DFT results

With GFN1-xTB (tight binding), we obtain for Ag5Cl3Br2 in Immm an average electron effective mass of 0.69 mₑ.

Calculations on AlAsGaN in Pmc2₁ with PET-OMat-S (machine-learned potential) yield a volume of 17 Å³ per atom.

Calculations on cubic CsSnBr3 in Pm-3m (+2% uniaxial strain along [110], other dimensions held) with HSE06@PBE yield a calculated VBM–CBM gap of 1.3 eV.

Calculations on Nb in Im-3m (at 16 GPa) with GFN1-xTB (tight binding) yield a volume of 17 Å³ per atom. In experiments on Nb (Im-3m) at ambient pressure, the volume is 18.56 Å³/atom (diffraction).